[HSE06] Ga₇Sn₈WF₄₀ (P1̄, No. 2): calculated band gap = 2.40 eV
[HSE06] CoTeO₄ (P2₁/c, No. 14): calculated least direct gap = 2.15 eV, density = 6.22 g/cm³, energy above competing phases = -68 meV/atom [expt.: band gap = 2.42 eV (dirutile-type monoclinic, optical absorption spectroscopy)]